Calculated properties

MgNiP₂O₇ (No. 1) was studied in HSE, where its E_f equals -2.35 eV atom⁻¹.

Within r2SCAN+rVV10, BaSbF₅ (No. 129) is found to have a total magnetic moment per atom of 0.00 μB per atom.

Within r²SCAN, Ti6O9(BO3)N (P-6) is found to have a volume per atom of 10.6 Å3/atom.

K₃LiMg₂Ge₂O₈ (No. 29) was studied in HSE, where its computed direct gap Eg^dir equals 5.31 eV.

Within HSE, AuS (gold monosulfide) (No. 14) is found to have a computed direct gap Eg^dir of 1.59 eV.

Sc2S3 (C2/m) was studied in HSE, where its computed Eg equals 1.50 eV. In experiments on Sc2S3 (Fddd), the band gap is 2.8 eV.

Within r2SCAN+U, CuWO₄ (copper tungstate) (No. 14) (remark: the magnetic order is undecided) is found to have a total magnetic moment per atom of 0.17 μB per atom.

Ti₄Pd₅Sb₅ (No. 82) was studied in r2SCAN, from the Fermi surface, where its average unscreened plasma frequency equals 1.32 eV.

Within Meep, on r2SCAN+rVV10 with the gap of HSE06, Mg₃Se₄ (No. 113) is found to have a WGP extinction ratio at 193 nm of 31.4 dB and a TM transmittance of the wire-grid polarizer at 193 nm of 26 %.

Within r²SCAN, the (010) surface of GaP (Cm) is found to have a specific surface energy of 0.84 J m⁻². Experimentally, GaP (F-43m) has a surface energy of 1.5 J/m² (single crystal, (110) face, indentation bend fracture).

Within r2SCAN+rVV10, harmonic, ordered Ta₀.₅Nb₀.₅Se₃ (No. 6) is found to have a softest optical mode frequency at the Γ point (r2SCAN, negative for an unstable mode) of 46 cm-1, an ω_max(Γ) (r2SCAN, no LO-TO splitting) of 291 cm-1, a min. cell-doubling phonon freq. (r2SCAN, imaginary as negative) of 14 cm-1, a largest imaginary phonon frequency from dispersion-corrected r2SCAN (given as negative, 0 if none) of 0 cm-1, a highest r2SCAN phonon frequency of 291 cm-1 and an average phonon frequency (r2SCAN) of 159 cm-1.

Within HSE, 3R-cuprous chromite is found to have a frequency of the most intense Raman mode above 50 cm⁻¹ calculated with HSE06 of 459 cm-1, an absolute Raman efficiency of the dominant line above 50 cm⁻¹ at the HSE06 level of 39.8 10⁻⁹ per cm and steradian, a HSE06 Raman efficiency summed over all non-longitudinal modes above 50 cm⁻¹ of 64.2 10⁻⁹ per cm and steradian, an area of the dominant Raman line normalised to that of the whole spectrum, from the HSE06 hybrid functional of 62 % and an ω_max(Γ) in HSE06 without LO-TO splitting of 714 cm-1. As measured, it has a highest zone-centre phonon of 702.7 cm⁻¹ (3-layer polytype, powder, Raman).